Calculated properties

## Ge2 Pt3 Si1 Ti3 (space group Imm2, No. 44)
HSE06 results
calculated energy gap: 1.67 eV

## ordered Cd$_{0.5}$Hg$_{0.5}$Te (space group P2$_{1}$/c, No. 14)
HSE12 results
calculated energy gap: 1.45 eV

## ordered Ga$_{0.25}$Al$_{0.75}$Sb (space group Cm, No. 8)
HSE06 results
calculated energy gap: 1.09 eV

## ilmenite ZnSnO$_{3}$(10$\bar{1}$1) slab, 17.5 Å film
HSE06 results
calculated energy gap: 3.03 eV
experimental value: bulk ZnSnO3 (R-3): optical gap = 3.7 eV (at an unstated temperature, by optical absorption)

## hafnium zirconium niobium nitride Hf$_{2}$Zr$_{2}$Nb$_{3}$N$_{7}$ (space group C2/m, No. 12), (100) surface plane, 9.9 Å film
PBEsol results
calculated energy gap: 0.00 eV

## Cl1 Gd1 O3 Se1(010) slab (space group Pnma, No. 62), 7.0 Å film
HSE06 results
calculated energy gap: 5.82 eV

## As2 In4 N1 P1 (space group Pmm2, No. 25)
M06-SX results
calculated energy gap: 0.00 eV

## zirconium niobium carbide Zr$_{5}$NbC$_{6}$ (space group C2/m, No. 12)
r2SCAN results
calculated energy gap: 0.00 eV

## C3 Si2 W1, (010)-oriented film, about 14 Å thick (on the ordered crystal's own axes), with Ge for the outermost C
HSE06 results
calculated energy gap: 0.00 eV

## Al1 Cu1 Se1 Te1 (space group I2$_{1}$2$_{1}$2$_{1}$, No. 24)
evGW@r²SCAN results
calculated energy gap: 1.74 eV

## TaNbMo2 (space group P4/mmm), (110) surface, 4.5 Å film
HSEsol+SOC results
calculated energy gap: 0.00 eV

## Sc$_{2}$Au$_{3}$In intermetallic (space group P$\bar{3}$m1, No. 164), (10$\bar{1}$0) surface plane, 4.1 Å film
HSE06 results
calculated energy gap: 0.00 eV

## gallium sulfide GaS (space group Cmcm, No. 63)
LDA results
calculated energy gap: 1.47 eV
experimental value: GaS (β): band gap = 2.5 eV (indirect)

## indium telluride In$_{2}$Te$_{3}$ (space group R$\bar{3}$c, No. 167), (0001) surface plane, 13.3 Å film
HSE06 results
calculated energy gap: 0.00 eV
experimental value: bulk In2Te3 (sphalerite, high-temperature, F-43m): band gap = 1.0 eV (298 K, approximate)

## avogadrite (KBF$_{4}$)
HSE06 results
calculated energy gap: 10.27 eV

## CoRuCu$_{10}$ intermetallic (space group Cm, No. 8)
HSE06 results
calculated energy gap: 0.00 eV

## Br3 Cl1 Cs2 Hg1 (space group Immm, No. 71)
r2SCAN results
calculated energy gap: 1.60 eV

## Pt$_{2}$NiAg intermetallic, (11$\bar{2}$0)-oriented film, about 8 Å thick, with Cu for the outermost Ag
HSE12 results
calculated energy gap: 0.00 eV

## Nb$_{5}$In intermetallic (space group P4/mmm, No. 123)
HSEsol+SOC results
calculated energy gap: 0.00 eV

## VTe2H (space group R3m), sheet, 2 layers
HSE06+D3 results
calculated energy gap: 1.39 eV

## NaAsS2 (space group C2/c), (001) surface, 8.2 Å film
HSE12 results
calculated energy gap: 2.11 eV
experimental value: bulk NaAsS2 (P21/c): band gap = 2.23 eV

## As1 Ga3 In3 P5 (space group Pm, No. 6)
HSE06 results
calculated energy gap: 1.73 eV

## titanium vanadium carbide Ti$_{2}$VC (space group P6$_{3}$/mmc, No. 194), (11$\bar{2}$0) surface plane, 4.4 Å film
HSE06 results
calculated energy gap: 0.00 eV

## cobalt zinc germanide Co$_{3}$Zn$_{2}$Ge$_{2}$, (0001)-oriented film, about 13 Å thick (on the ordered crystal's own axes), with Cd for the outermost Zn
HSE06 results
calculated energy gap: 0.00 eV